- FeB-type lanthanum monosilicide: PBE a 8.454 angstrom, b-axis length 4.009 angstrom, cell length c 6.054 angstrom, mass density 5.406 g/cm^3, mean NN distance 2.831 angstrom, shortest interatomic distance 2.516 angstrom; vs experimental value: a = 8.38, b = 3.99, c = 6.02 Å (diffraction, on the paper's own axes), density = 5.43 g/cm³ (X-ray)